Calculated properties

WSn2Se6 (C2/m)
functional: rev-vdW-DF2
DOS near E_F (about ±0.2 eV): 0.524 states/eV per atom

TaSiCSn (Pmm2), under uniaxial strain of -1% in the [001] direction
functional: GGA-PBE
V/N: 17.0 Å³/atom

WC-type WN, biaxially strained by -0.8% in the (0001) plane
functional: GGA-PBE
V/N: 10.3 Å³/atom
lab value: unstrained WN (P-6m2): volume = 10.23 Å³/atom (diffraction)

B2 PtAl (Pm-3m)
functional: DFT-LDA
V/N: 14.0 Å³/atom

CaHfO2S (P4/mmm)
functional: GGA-PBEsol
arithmetic mean of the Voigt and Reuss shear moduli: 70.58 GPa
Young's modulus (Voigt–Reuss–Hill average): 179.1 GPa
elastic constant C11: 363.6 GPa
elastic constant C12: 78.81 GPa
elastic constant C13: 34.41 GPa

SnCdSSe, ultrathin sheet
functional: GGA-PBE
E_vac − E_VBM: 4.70 eV

NiCuZn2 (Pmmm)
functional: GGA-PBE
K_0: 129 GPa

TaVN2 (P3m1), -1% biaxial strain in the (0001) plane
functional: GGA-PBE
V/N: 11.8 Å³/atom

FeNiSbI (P3m1)
functional: LAK
DOS near E_F (about ±0.2 eV): 0.773 states/eV per atom
Fermi velocity averaged over the Fermi surface: 3.081 10⁵ m/s
spin polarisation of the electronic states near the Fermi level: -34.28 %
largest on-site spin moment: 2.604 μ_B

In2Ga3AlAs6 (P3m1), (0001) plane strained biaxially by +1%, remaining dimensions unchanged
functional: PBE0
calculated electronic band gap: 1.38 eV

MoSeTe (P3m1), +1.5% biaxial strain in the (0001) plane, other dimensions held
functional: DFT-LDA
calculated direct band gap: 0.570 eV

ordered CdS0.6Se0.4 (R3m), under uniaxial strain of +0.75% in the [0001] direction
functional: GGA-PBEsol
m_e*: 0.08 m_e

HfZr4CN4 (R-3m), (11-20) plane strained biaxially by +3%, remaining dimensions unchanged
functional: MACE-MPA-0 (machine-learned potential)
E(ε) − E(0): 38.61 meV atom⁻¹
average in-plane stress (σ_xx + σ_yy)/2 (tensile > 0): 15.30 GPa

SnGe5 (P2_1)
functional: GGA-PBEsol
V/N: 21.9 Å³/atom

Ruddlesden–Popper Ba3Zr2O7
functional: GGA-PBEsol
formation enthalpy: -3.31 eV per atom

CdHfO3 (Cm)
functional: GGA-PBEsol
average distance from the Hf site to its 6 nearest neighbors: 2.113 Å

Ag3MnFe2O6 (P-3m1)
functional: r²SCAN
largest on-site spin moment: 4.150 μ_B

rhombohedral V2O3
functional: RPBE
total magnetic moment per atom: 0.45 Bohr magnetons per atom

BiSbSTe2 (R3m), (0001) plane strained biaxially by +2%, remaining dimensions unchanged
functional: PBE+D3(BJ)
direction-averaged hole mass m_h (harmonic mean): 0.252 m_e
E(ε) − E(0): 7.413 meV atom⁻¹
average in-plane stress (σ_xx + σ_yy)/2 (tensile > 0): 1.954 GPa

ordered Si2.5Ge0.5C2 (P3m1), under an applied pressure of 16 GPa
functional: GGA-PBEsol
remark: doubtful: the cell's symmetry or starting geometry may have kept it from a lower structure
ΔV/V: -11.85 %

TiTaNbCo9 (P4mm)
functional: MACE-MPA-0 (machine-learned potential)
lowest optical phonon frequency at Γ (imaginary shown as negative): 96.96 cm^-1

InSbSTe2, ultrathin sheet, using the BiSbSTe2 cell parameters
functional: GGA-PBE
remark: doubtful
E_vac − E_VBM: 4.86 eV

InAl2PAs2 (Imm2), +2.4% biaxial strain in the (010) plane, other dimensions held
functional: GGA-PBE
E(ε) − E(0): 13.00 meV atom⁻¹
average in-plane stress (σ_xx + σ_yy)/2 (tensile > 0): 3.401 GPa

L12 Pt3Fe (Pm-3m)
functional: GGA-PBE
remark: not the ground state
mass per unit volume: 17.79 g/cm^3
average nearest-neighbor distance ⟨d_NN⟩: 2.766 Å
a-axis length: 3.911 Å
average distance from the Pt site to its 12 nearest neighbors: 2.766 Å
lab value: density = 18.41 g/cm³ (isoferroplatinum, calculated from X-ray cell), a = 3.866 Å (isoferroplatinum)

WVS4 (P-6m2), biaxially strained by -3% in the (0001) plane
functional: PBE+D3(BJ)
a-axis length: 3.052 Å
length of lattice vector c: 11.96 Å
mass per unit volume: 6.244 g/cm^3
average nearest-neighbor distance ⟨d_NN⟩: 2.353 Å
minimum first-shell distance around V: 2.318 Å
maximum distance from V to its first-shell neighbors: 2.318 Å

Ag3CuNi2Sn2 (P-4m2)
functional: GGA-PBEsol
DOS near E_F (about ±0.2 eV): 0.437 states/eV per atom

ordered MoS0.5Se1.5 (P3m1)
functional: DFT-LDA
formation enthalpy: -0.81 eV per atom

Lu2TiAlO6 (Fm-3m)
functional: GGA-PBEsol
spin polarisation of the electronic states near the Fermi level: 50.18 %
largest on-site spin moment: 0.411 μ_B

EuGa2 (P6/mmm)
functional: GGA-PBEsol
total magnetic moment per atom: 2.35 Bohr magnetons per atom

TaNi3GeSi3 (Pm), biaxially strained by -0.75% in the (001) plane
functional: PET-OMat-S (machine-learned potential)
V/N: 13.5 Å³/atom

MoP2 (C2/m)
functional: SevenNet-0 (machine-learned potential)
V/N: 14.7 Å³/atom

RuIr4Co3 (P2), shear strain of +4.5% between the [001] and [010] directions
functional: GGA-PBE
remark: doubtful
E(ε) − E(0): 14.76 meV atom⁻¹
shear stress: 7.913 GPa